(110) CaHF surface [F4̄3m], d_slab = 11.6 Å
functional: PBEsol
remark: doubtful: it includes the strain energy of another functional's geometry
surface energy σ: 0.6 J m-2

WMo₂S₆ [Cm], free-standing 2D crystal, 2-layer
functional: optB86b-vdW
calculated band gap: 1.2 eV

VPtSe₂Te₂ [Cm], free-standing 2D crystal, 2-layer
functional: vdW-DF-cx
N(E) within ~0.2 eV of E_F: 0.536 states/eV per atom
degree of spin polarisation around E_F: 51.24 %
maximum atom-resolved spin moment: 1.012 Bohr magnetons

(0001) SnO₂ surface [P3₁21], d_slab = 6.3 Å
functional: PBEsol
average nearest-neighbour interatomic distance: 1.978 angstrom
height difference between the highest and lowest nuclei in the film: 3.133 angstrom
separation of the closest pair of atoms: 1.929 angstrom

(112̄0) ScZnAlO₄ surface [R3m], d_slab = 6.4 Å
functional: LDA
electron affinity: 3.2 eV

(110) rock-salt PbSe surface [Fm3̄m], d_slab = 19.2 Å
functional: PBEsol
remark: doubtful: it includes the strain energy of another functional's geometry
surface energy σ: 0.4 J m-2

GaAlAsBi [R3m]
functional: PBE+D3(BJ)
volume per atom: 28 Å^3/atom

3R graphite (C), free-standing 2D crystal, 2-layer
functional: LDA
cleavage energy: 0.2 J m-2

PtCdSb₃ [I4mm], free-standing 2D crystal, 1-layer
functional: r2SCAN
remark: doubtful
electron work function: 4.5 eV

(100) Ti₂Ni₂GeSi surface [Pmn2₁], d_slab = 5.5 Å
functional: PBEsol
surface energy σ: 2.6 J m-2

(112̄0) PtCoO₂ surface [R3̄m], d_slab = 7.0 Å
functional: PBE+U
N(E) within ~0.2 eV of E_F: 0.310 states/eV per atom

CsCl, thin (110)-oriented layer, ~8 Å thick
functional: PBE0@PBE
calculated band gap: 6.3 eV

Bi6TeSe5 [P3m1], P substituting for Se (site 4 of 5), 1 in 15
functional: PBE+D3(BJ)
remark: doubtful
net spin magnetic moment per cell: 0.483 Bohr magnetons
maximum atom-resolved spin moment: 0.034 Bohr magnetons

WS₂ [P6₃/mmc], free-standing 2D crystal, 2-layer
functional: r2SCAN
ionization energy: 5.5 eV
expt.: WS2 (R3m): ionisation energy 5.74 eV (film, 1 layer)

CaCdF₄ [Pmmn]
functional: PBE0@PBE
calculated direct band gap: 7.027 eV

In₄GaAs₄Sb [Cm], neutral antisite As on the In sublattice (site 2 of 4), 30-atom supercell
functional: PBEsol
average outward relaxation of the first-neighbor shell around the defect: -0.027 angstrom
maximum atomic displacement in the host lattice: 0.048 angstrom

Hf₂Zr₂C₃N [R3̄m], neutral N vacancy, 32-atom supercell
functional: PBEsol
N(E) within ~0.4 eV of E_F: 0.194 states/eV per atom

BTaO4 [I41/amd], W substituting for Ta, 1 in 6
functional: PBEsol
net spin magnetic moment per cell: 0.999 Bohr magnetons

(110) β-ThCl₄ surface, d_slab = 11.9 Å
functional: HSE03
calculated band gap: 5.1 eV

(0001) hexagonal WSi₂ surface [P6₄22], d_slab = 11.1 Å
functional: PBE
average nearest-neighbour interatomic distance: 2.505 angstrom
height difference between the highest and lowest nuclei in the film: 8.999 angstrom
separation of the closest pair of atoms: 2.439 angstrom

MnP-type NiSi [Pnma], As substitutional on Si, sublattice concentration 1/16
functional: PBE
substitution energy E_sub: 0.7 eV

(101) BaFe₂P₂ surface [I4/mmm], d_slab = 14.5 Å
functional: LDA
remark: doubtful
electron work function: 4.5 eV

ordered Mg₀.₅Zn₀.₅Te [P3m1], P substitutional on Te (next to 3 Mg and 1 Zn), sublattice concentration 1/18
functional: revPBE+D3(BJ)
remark: doubtful: it includes the strain energy of another functional's geometry
substitution energy E_sub: 1.5 eV

Cd5S4Se [R3m], (11-20) surface, 8.5 Å film
functional: PBE
ionization energy: 5.9 eV

ordered Zn₀.₇₅Cd₀.₂₅Se [P4̄3m]
functional: PBE+D3(BJ)
highest phonon frequency at q = 0 for the cell used in the calculation: 229.1 cm⁻¹
ΔE_mix vs. F4̄3m CdSe and F4̄3m ZnSe: 6.832 meV/atom

ScAl₅N₆ [C2/m], C substitutional on N (site 2 of 2), sublattice concentration 1/18
functional: rSCAN
remark: doubtful: the moment doesn't fit the electron count, so bands are partly filled on this k-mesh
calculated largest eigenvalue gap in the neighborhood of the Fermi level: 2.531 eV
calculated gap between the highest occupied and lowest unoccupied levels: 0.000 eV

(110) CdTe surface, d_slab = 9.3 Å
functional: PBE
surface energy σ: 0.2 J m-2

HfGeSi₄N₈ [P1]
functional: PBEsol
remark: doubtful
orientationally averaged effective hole mass (harmonic average): 1.465 m₀

ordered Sb₂Se₁.₅S₁.₅ [Pmn2₁], free-standing 2D crystal, 2-layer
functional: r2SCAN+D3(BJ)
electron affinity: 4.2 eV

Zn2Mn3O8 [P63mc], neutral Zn interstitial, 26-atom cell
functional: PBEsol
net spin magnetic moment per cell: 16 Bohr magnetons
maximum atom-resolved spin moment: 2.158 Bohr magnetons

SnGeSi₂O₈ [Immm]
functional: r2SCAN
volume per atom: 9 Å^3/atom

ordered Cs₀.₅Rb₀.₅Cl [P4/mmm]
functional: r2SCAN
remark: doubtful: it includes the strain energy of another functional's geometry
ΔE_mix vs. Pm3̄m RbCl and Pm3̄m CsCl: 12.20 meV/atom